First-principles data

Crystal, Symmetry, Theory, Remark, Volume [Å³/atom], experiment
BaAl₂Ga₂O₇, P6₃/m, MACE-MPA-0 (machine-learned potential), -, 12.7, -
Pt3ZnSb2, Cmcm, vdW-DF2, -, 22.2, -
SrS₃, Aea2, MACE-MPA-0 (machine-learned potential), -, 26.3, -
Cu₄Pt₄Au, Imm2, PET-OMAD-S (machine-learned potential), -, 13.7, -
Zr₄Zn₂In₅, P2/m, DFT-PBEsol, -, 20.3, -
NaBeSb, P6₃/mmc, hybrid DFT (HSE06), -, 23.1, volume 23.10 Å³/atom (diffraction)
MgTe, Fm-3m, PBEsol+SOC, -, 25.8, MgTe (P63mc): volume 32.42 Å³/atom (diffraction)
Sr₂CoTcO₆, I4/m, DFT (r2SCAN), not the ground state, 12.0, -
BaSr₄Ca, Amm2, DFT-PBEsol, -, 51.1, -
SrPbSe₂, P4/mmm, hybrid DFT (HSE06), -, 30.1, -
W₂S₃Te, R3m, r2SCAN+D3(BJ), -, 19.6, -
Pt₄CuGa, C2/m, DFT-PBEsol, -, 14.2, -
KInTe₂, I4/mcm, PET-OMAD-S (machine-learned potential), -, 33.3, volume 33.53 Å³/atom (diffraction)
MnFeCoPd, P4mm, PET-OMat-S (machine-learned potential), doubtful: it relaxed to a cell whose proportions differ from the given one's by over 8%, 13.1, -
InBi₃Te₄, I4/mmm, DFT-PBEsol, -, 32.2, -
TaCo₃Al₂, P4/mmm, DFT-PBEsol, -, 12.0, -
La₅RuSe₄, I4/m, PET-OMAD-S (machine-learned potential), -, 27.2, -
Mn₆Rh₅Pd, Cmmm, DFT-PBEsol, -, 13.5, -
Ti₃Ni₅, Amm2, DFT-PBEsol, -, 12.2, -
CdSiO3, R-3, MACE-MPA-0 (machine-learned potential), -, 10.7, "CdSiO3 (P21/c): volume 12.62 Å³/atom (293 K, diffraction)"
RbScS2, R-3m, DFT (r2SCAN), -, 24.3, "volume 23.98 Å³/atom (293 K, diffraction)"
KRbCoF6, F-43m, CHGNet 0.3.0 (machine-learned potential), -, 17.0, -
Y₃PSbAs, C2/m, hybrid DFT (HSE06), -, 25.6, -
ZrTiPt₂Si₂, Pmc2₁, DFT-PBEsol, -, 15.3, -